Crystal, Space group, Case, Functional, Remark, Result, lab value
Pd, Fm-3m, -, DFT-PBE, -, average volume per atom 15.3 A^3/atom, volume 14.71 Å³/atom (diffraction)
SrAlGe, P-6m2, -, DFT-PBE, -, cell parameter a 4.330 Å; lattice constant c 4.760 Å; mass density 4.024 g/cc; nearest-neighbor distance averaged over all atoms 2.817 Å; minimum nearest-neighbour distance 2.500 Å, "a = 4.294, c = 4.744 Å (X-ray diffraction)"
beta-gallium(III) oxide(100) surface, C2/m, 6.0 Å film, HSE06@PBE, -, E_vac − E_CBM 4.42 eV, "electron affinity 4 eV (single crystal, (100) face, photoemission spectroscopy)"
AuAg7, Pmm2, "neutral Ag vacancy (site 1 of 7), 32-atom cell, Ag-rich", DFT-PBE, doubtful: it includes the strain energy of another functional's geometry, formation enthalpy 0.69 eV, -
Sn3GeS4Se4, P3m1, -, PBE+D3(BJ), -, cell parameter a 7.394 Å; lattice constant c 5.885 Å; mass density 5.202 g/cc; nearest-neighbor distance averaged over all atoms 2.567 Å; average interlayer distance d 5.885 Å, -
yttrium orthoaluminate (YAlO₃), R-3c, "(11-20) face, 5.3 Å film", BLYP, doubtful: it includes the strain energy of another functional's geometry, γ_surf 1.04 J m-2, -
LiF, I4/mmm, "Hg substituting for Li, under +0.5% of biaxial strain in the (001) plane, 1 in 16", PBEsol+D3(BJ), doubtful: it includes the strain energy of another functional's geometry, substitution energy 7.42 eV, -
scandium aluminate (ScAlO₃), R-3, -, rigid-ion Morse (force field), -, "C44 102.4 GPa; Voigt-Reuss-Hill Poisson ratio ν_VRH 0.309; v_L (polycrystal) 9.736 km s⁻¹; speed of sound (shear waves, polycrystal) 5.118 km s⁻¹; Debye temperature from elastic constants 789.9 K", "ScAlO3 (Pnma): transverse speed of sound 4.86 km/s (polycrystal, bulk density 4.15 g/cm3); ScAlO3 (perovskite, Pnma): longitudinal speed of sound 10.08 km/s (isotropic aggregate)"
In2Ga2SSe3, P3m1, -, PBE+D3(BJ), -, shear modulus (VRH average) 16.09 GPa; Young's modulus (Voigt–Reuss–Hill average) 40.78 GPa; C11 76.11 GPa; C12 22.99 GPa, -
cesium tetrafluorobromate (CsBrF₄), C2/m, "S incorporated on the Br sublattice (S_Br) (site 2 of 2), 1 in 4", revPBE, -, calculated max. energy gap near E_F 1.401 eV; calculated E_LUMO − E_HOMO 1.401 eV, -
NaLi₃H₈N₄, I-4, "neutral H vacancy (V_H) (site 2 of 2), 32-atom cell", DFT-PBEsol, -, mean outward displacement of first-shell atoms from the defect site 0.228 Å; maximum atomic displacement in the host lattice 0.291 Å, -
ThRu₃B₂, P6/mmm, "neutral Th vacancy (V_Th), 36-atom cell, from the pure elements", r2SCAN+D3(BJ)-ATM, doubtful: it includes the strain energy of another functional's geometry, formation enthalpy 3.40 eV, -
InAlP₂, P1, "Sn incorporated on the Al sublattice (Sn_Al) (site 4 of 4), 1 in 8", PBE+D3(BJ), doubtful: it includes the strain energy of another functional's geometry, substitution energy 2.03 eV, -
ZnHg₃Te₄, P-43m, -, DFT-PBEsol, -, average volume per atom 32.7 A^3/atom, -
β-germanium nitride, P6₃/m, "Sb incorporated on the Ge sublattice (Sb_Ge), 1 in 12", DFT-PBEsol, -, cell parameter a 8.099 Å; lattice constant c 3.142 Å; mean distance between the dopant and its 4 nearest neighbours 2.036 Å; relative change in volume per atom 2.585 %, -
CsLiTeO₄(100) surface, I-4, 9.1 Å film, DFT-PBE, -, E_vac − E_CBM 4.12 eV, -
Ti₃Ag(0001) surface, P6₃/mmc, 7.2 Å film, EAM (force field), -, γ_surf 1.21 J m-2, -
ScAlN₂(110) surface, P4/mmm, 6.4 Å film, DFT-HSE06, -, calculated band gap 2.38 eV, -
Ni3S4, Fd-3m, -, DFT-PBE, -, N(E) within ~0.4 eV of E_F 0.613 states/eV per atom, -
Zn₆S₅Te, Cm, "Ga incorporated on the Zn sublattice (Ga_Zn) (site 5 of 6), 1 in 12", DFT (LDA), doubtful, net spin magnetisation per cell 0.001 μB; largest single-site spin moment (m_max) 0.000 μB, -
tricobalt tetroxide (Co₃O₄), Fd-3m, -, DFT-PBE, -, cell parameter a 8.094 Å, a = 8.084 Å (spinel)
K₄ZnAsP, R3m, -, DFT-PBEsol, -, cell parameter a 5.615 Å; lattice constant c 26.26 Å, -
wurtzite aluminum nitride(11-20) surface, -, 9.4 Å film, MEAM (force field), -, γ_surf 1.78 J m-2, -
Ti₃Ni₄, R-3, -, DFT-r2SCAN, "doubtful: the average over energy may be far from the value at the Fermi level itself, and can even change the other way", N(E) within ~0.4 eV of E_F 0.804 states/eV per atom, -
WMoTe₄, C2/m, "ultrathin sheet, 2 layers", DFT-PBE, doubtful, m_h* (harmonic average over directions) 2.608 m_e, -
Sn3Ge, C2/c, "(001) surface, 4.0 Å film", DFT-PBEsol, doubtful, N(E) within ~0.2 eV of E_F 0.121 states/eV per atom, -
SnPt₂S₃Se₃, Cm, "ultrathin sheet, 2 layers", HSE06@PBE, -, calculated band gap 1.33 eV, -
TiTaSi4, Amm2, -, PW91, -, N(E) within ~0.2 eV of E_F 0.431 states/eV per atom, -
Lu2Al2GeSi, Imm2, "(100) surface, 4.0 Å film", DFT-PBEsol, -, calculated band gap 0.00 eV, -
fluorite-type lutetium dihydride, Fm-3m, "neutral H vacancy (V_H), 24-atom cell", DFT-r2SCAN, -, N(E) within ~0.4 eV of E_F 0.221 states/eV per atom, -
rock-salt magnesium sulfide, Fm-3m, "neutral Mg vacancy (V_Mg), 32-atom cell, Mg-rich", DFT-r2SCAN, -, formation enthalpy 6.03 eV, -
Mn₂Fe₃, -, "thin film exposing the (001) face, about 13 Å thick ({310} on the underlying cubic axes), with Ti for the outermost Mn", DFT-PBEsol, doubtful, vacuum work function 3.55 eV, -